Calculated properties

We ran PBE on SbIn2As3 (P-6m2) and found that its mean atomic volume is 24.6 Å3/atom. We ran PBEsol on LaInGa intermetallic (P-6m2, No. 187) (-0.75% (10-10) biaxial strain) and found that its mean atomic volume is 25.4 Å3/atom. We ran PBEsol on lanthanum oxyselenide (P-3m1, No. 164) (+1% (10-10) biaxial strain) and found that its mean atomic volume is 20.3 Å3/atom. Experiment gives unstrained La2O2Se (P-3m1) a volume of 20.44 Å³/atom (diffraction). We ran optB88-vdW on a sheet of Ga6TeSe2S3 (-1.6% uniaxial strain along a shortest lattice vector) (remark: doubtful) and found that its electron affinity is 3.99 eV. When zirconium titanate (P-4m2, No. 115) is calculated with GW (G0W0 from PBE), the theoretical direct band gap is 3.903 eV. As measured, ZrTiO4 (alloy, Pbcn) has a band gap of 3.65 eV (diffuse reflectance at room temperature). When 2H-SiGe (uniaxial strain ε = -1.2% along [11-20]) is calculated with GFN1-xTB (tight binding), the strain energy is 1.168 meV/atom and the uniaxial stress (tension positive) is -1.351 GPa. When MoSiC2 (P3m1) is calculated with MACE-MPA-0 (machine-learned potential) (remark: without LO-TO splitting), the highest optical phonon frequency at Γ is 711 cm-1. We ran PBE+D3(BJ) on Al4Se3S (P3m1) and found that its mean atomic volume is 23.7 Å3/atom. When MnCoPdNi (Pmmm) is calculated with PBE, the theoretical density is 9.117 g/cm³, the average distance from each atom to its closest neighbor is 2.614 Å, the a is 3.683 Å, the length of lattice vector b is 3.711 Å, the c-axis lattice parameter is 3.718 Å and the average of the 12 shortest interatomic distances from the Mn site is 2.619 Å. When the lutetium nickel boride LuNiB4 (Pbam, No. 55) is calculated with PBE, the magnetization M is 0.00 μ_B/atom. We ran PBEsol0 on Sn4Cd2Se3Te3 (P2/m) (at 4 GPa) and found that its theoretical VBM–CBM gap is 0.00 eV. We ran PBE on GaAlAsSb (R3m) and found that its mean atomic volume is 27.0 Å3/atom.